First-principles data

## TiSi2-type titanium digermanide, -0.5% equibiaxial strain in (010)
r2SCAN+SOC results
cell volume per atom: 15.7 Å³ per atom
observed: unstrained TiGe2 (Fddd): volume 15.97 Å³/atom (diffraction)

## SrWO$_4$ (strontium tungstate) (space group P2/c), +3% uniaxial strain parallel to [001]
DFT (PBEsol) results
cell volume per atom: 13.9 Å³ per atom

## Ca6SbP5 (space group P31m)
DFT (PBEsol) results
cell volume per atom: 24.8 Å³ per atom

## La$_2$Ni$_4$Sb$_2$CN (space group C2/m), -0.75% uniaxial strain parallel to [010]
PET-OMAD-S (machine-learned potential) results
cell volume per atom: 16.2 Å³ per atom

## PbH$_4$ (space group C2/c)
r2SCAN+rVV10 results
cell volume per atom: 14.7 Å³ per atom

## C10H9N3 (space group P-1), at 1 GPa
rVV10 results
cell volume per atom: 9.1 Å³ per atom
observed: C10H9N3 (P-1) at ambient pressure: volume 10.40 Å³/atom (200 K, diffraction)

## Fe$_4$CoAl$_2$ (space group R$\bar{3}$m)
MACE-MPA-0 (machine-learned potential) results
cell volume per atom: 11.9 Å³ per atom

## LaPdIn$_2$Si (space group I4mm)
r2SCAN meta-GGA results
cell volume per atom: 22.5 Å³ per atom

## Ag$_2$CdSiTe$_4$ (space group C2)
r2SCAN meta-GGA results
cell volume per atom: 31.6 Å³ per atom

## La2YCu3O6 (space group C2/m)
r2SCAN meta-GGA results
cell volume per atom: 17.1 Å³ per atom

## NbW$_5$Mo (space group Fmm2), +1.5% equibiaxial strain in (001)
DFT (PBEsol) results
cell volume per atom: 16.1 Å³ per atom

## Ce$_2$Ag$_2$O$_2$TeS (space group Imma)
MACE-MPA-0 (machine-learned potential) results
cell volume per atom: 20.0 Å³ per atom

## Pd3Sn (space group Fm-3m)
DFT (PBEsol) results
cell volume per atom: 15.8 Å³ per atom
observed: Pd3Sn (Pm-3m): volume 15.71 Å³/atom (diffraction)

## Cd$_3$ZnS$_3$Te (space group Amm2)
r2SCAN meta-GGA results
cell volume per atom: 21.6 Å³ per atom

## CaAg$_6$Ge$_2$ (space group P4/mmm), -2% equibiaxial strain in (001)
PET-OMat-S (machine-learned potential) results
cell volume per atom: 19.4 Å³ per atom

## NbRu4Al3 (space group Cmmm), -0.8% biaxial strain in the (100) plane
PET-MAD-S 1.6 (machine-learned potential) results
cell volume per atom: 13.8 Å³ per atom

## ZrRh$_2$Cu (space group I4/mmm)
DFT (PBEsol) results
cell volume per atom: 14.8 Å³ per atom

## FeCo$_4$Ga$_5$ (space group P4/mmm)
r2SCAN meta-GGA results
remark: doubtful
cell volume per atom: 11.9 Å³ per atom

## SrSnO$_3$ (strontium stannate) (space group Imma), +1% equibiaxial strain in (100)
HSE06 hybrid DFT results
cell volume per atom: 13.4 Å³ per atom
observed: unstrained SrSnO3 (Pnma): volume 13.07 Å³/atom (diffraction)

## Se (selenium) (space group R$\bar{3}$m)
PBEsol+D3(BJ) results
cell volume per atom: 23.3 Å³ per atom
observed: Se (P21/c): volume 28.47 Å³/atom (173 K, diffraction)

## InAlP$_2$ (space group P$\bar{4}$m2)
GFN1-xTB (tight binding) results
cell volume per atom: 23.8 Å³ per atom

## Co2PtCu4 (space group Imm2)
EAM (force field) results
cell volume per atom: 11.8 Å³ per atom

## CoTi$_2$S$_4$ (space group C2/m), at 6 GPa
GFN1-xTB (tight binding) results
remark: doubtful: it relaxed to a cell whose proportions differ from the given one's by over 8%
cell volume per atom: 14.4 Å³ per atom

## Ti3RuZn2 (space group P4/mmm)
PET-OMat-S (machine-learned potential) results
cell volume per atom: 15.2 Å³ per atom

## CsKSe (space group P4/nmm)
rMS-RPBEl results
cell volume per atom: 44.2 Å³ per atom

## Hf$_2$Nb$_2$WC$_5$ (space group R3m), R3m configuration, 20% heteroatomic pairs
r2SCAN meta-GGA results
cell volume per atom: 11.5 Å³ per atom

## Ba$_2$WO$_5$ (space group Pnma), +1% equibiaxial strain in (001)
r2SCAN meta-GGA results
cell volume per atom: 15.6 Å³ per atom

## Ga7N3As3Sb (space group Imm2), +2% uniaxial strain along [100]
SOGGA11 results
cell volume per atom: 18.1 Å³ per atom

## Ca3Se2S (space group Pm)
DFT (PBEsol) results
cell volume per atom: 28.2 Å³ per atom

## MgZr$_4$N$_5$ (space group Immm)
HSE06 hybrid DFT results
cell volume per atom: 11.6 Å³ per atom

## Sr2Pt3AuGa4 (space group P-4m2), +1% biaxial strain in the (001) plane
MACE-MPA-0 (machine-learned potential) results
cell volume per atom: 20.9 Å³ per atom

## In8AlGaAs10 (space group Cm), +2% uniaxial strain along [010]
DFT (PBEsol) results
cell volume per atom: 27.3 Å³ per atom